Computed values

As measured, InTe (P63/mmc) has a band gap of 2.1 eV (film, 1 layer, scanning tunnelling spectroscopy). We ran LDA on a sheet of InTe [R-3m] (3 layers) and found that its theoretical minimum direct energy gap is 0.590 eV.